Calculated properties

[sX-LDA] PbZrPI [R3m]: D(E) averaged from about 0.2 eV below to about 0.2 eV above EF = 0.428 states/eV per atom, mean magnitude of the group velocity on the Fermi surface = 3.551 10⁵ m/s
[r2SCAN+rVV10] Zr3PtS6Se2 [C2/m, monoclinic]: mean distance between the zirconium site and the 6 closest atoms = 2.604 Å
[SevenNet-l3i5 (machine-learned potential)] CsY2Br7 [Cmmm]: lowest q = 0 optical phonon frequency ν_opt (minus sign if imaginary) = 24.57 cm-1
[DFT (PBEsol)] Nb2InSn3 [Fdd2, orthorhombic]: calculated E_gap = 0.00 eV
[DFT (LDA)] Sc2TiN3 [P-3m1, trigonal]: D(E) averaged from about 0.2 eV below to about 0.2 eV above EF = 0.232 states/eV per atom
[PET-MAD-S 1.6 (machine-learned potential)] Zr6MoWN12 [Cm], +1.5% uniaxial strain along [010], other dimensions held: energy relative to the unstrained structure = 3.323 meV per atom, uniaxial stress (tension positive) = 5.587 GPa
[vdW-DF3-opt1] Zr2TiS2Se4 [P3m1, trigonal]: D(E) averaged from about 0.2 eV below to about 0.2 eV above EF = 0.160 states/eV per atom
[DFT (PBEsol)] CdHgZn2Te4 [Pm, monoclinic], ε_biax = +2.4% in the (001) plane (remark: doubtful: the gap is so narrow that the bands may be crossed or inverted): calculated E_gap = 0.12 eV
[HSEsol] RuNi2Al3 [P-3m1], -0.75% biaxial strain in the (11-20) plane: cell volume per atom = 11.9 A^3/atom
[HSEsol] NiAgAu2In2 [P3m1, trigonal]: calculated E_gap = 0.00 eV
[revTPSS] Zr2WTi2C5 [R3m, rhombohedral], +1% uniaxial strain parallel to [0001]: D(E) averaged from about 0.2 eV below to about 0.2 eV above EF = 0.245 states/eV per atom
[DFT (r2SCAN)] W3Ag2Ni [P4/mmm, tetragonal], at the lattice parameters of W3Ir2Ni: mean nearest-neighbor separation = 2.640 Å, mean distance between the silver site and the 12 closest atoms = 2.788 Å
[PET-OMat-S (machine-learned potential)] Sm2FeGe4 [Amm2, orthorhombic]: cell volume per atom = 20.3 A^3/atom
[hybrid DFT (HSE06)] Cd5MgSTe5 [Pmm2, orthorhombic]: cell volume per atom = 33.2 A^3/atom
[DFT (PBEsol)] Ta2Co [I4/mcm, tetragonal], -3% uniaxial strain parallel to [110]: energy relative to the unstrained structure = 8.441 meV per atom, uniaxial stress (tension positive) = -5.668 GPa
[PET-OMat-S (machine-learned potential)] antiperovskite Y3SnC: cell volume per atom = 23.3 A^3/atom
[DFT (r2SCAN)] Co7Ni2Cu [P3m1], -1.2% uniaxial strain along [0001]: cell volume per atom = 10.7 A^3/atom
[DFT (r2SCAN)] TaMo3Rh2Co2 [Fmm2]: D(E) averaged from about 0.2 eV below to about 0.2 eV above EF = 0.706 states/eV per atom
[DFT (r2SCAN)] Lu2BiO2 [I4/mmm, tetragonal], at 8 GPa: calculated E_gap = 0.00 eV [observed: Lu2BiO2 (ThCr2Si2 type, I4/mmm) at ambient pressure: band gap = 0 eV (a metal, no gap)]
[PET-MAD-S 1.6 (machine-learned potential)] CSi4 [I4_1/amd, tetragonal]: K0 = 117 GPa
[PET-OMat-S (machine-learned potential)] Sc6MgZnN2 [R32, rhombohedral] (remark: doubtful): isotropic shear modulus μ (Hill approximation) = 65.93 GPa, polycrystalline Young's modulus (Hill) = 160.2 GPa, C11 = 183.4 GPa, C12 = 50.14 GPa, C13 = 47.33 GPa, C33 = 185.5 GPa
[DFT (LDA)] Ba2CoB2O6 [R-3m, rhombohedral], ε_biax = +1.2% in the (0001) plane: calculated E_gap = 0.00 eV
[GW (G₀W₀@HSE06)] NaNbWO6 [P-42_1m, tetragonal], ε_biax = +0.5% in the (001) plane: calculated E_gap = 4.34 eV
[BEEF-vdW] fluorite-type PtSn2: cell volume per atom = 24.0 A^3/atom [observed: volume = 22.19 Å³/atom (diffraction)]
[DFT (PBEsol)] Na2ZnSnSe4 [I-42m]: C13 = 10.93 GPa, C33 = 89.47 GPa, C44 = 10.56 GPa, Poisson's ratio (Hill) = 0.312
[DFT (PBEsol)] Zr2Zn3Al3 [Pmmm, orthorhombic], ε_biax = -1.5% in the (100) plane: cell volume per atom = 16.0 A^3/atom
[MS-PBEl] WMo3TiC5 [Amm2, orthorhombic], at the lattice parameters of WMo3CrC5: D(E) averaged from about 0.2 eV below to about 0.2 eV above EF = 0.445 states/eV per atom
[DFT (PBEsol)] NbMn2Ga [Fm-3m, cubic]: K0 = 216 GPa
[DFT (r2SCAN)] KRb5Au2Br4 [C2/m, monoclinic]: K0 = 13 GPa
[DFT (r2SCAN)] Pb7S3Se3Te [R3m, rhombohedral]: a-axis lattice constant = 4.343 Å, c = 74.41 Å, mass density = 7.832 g/cm³, mean nearest-neighbor separation = 3.049 Å, shortest Te–X distance (X in the first shell) = 3.219 Å, largest Te–ligand distance in the first coordination shell = 3.219 Å
[BLYP+SOC] V2FeCo [P4/mmm, tetragonal]: total magnetic moment per atom = 0.63 Bohr magnetons per atom
[hybrid DFT (HSE06)] CaWSe4 [P2/c, monoclinic]: mean first-shell distance at the Se site = 2.712 Å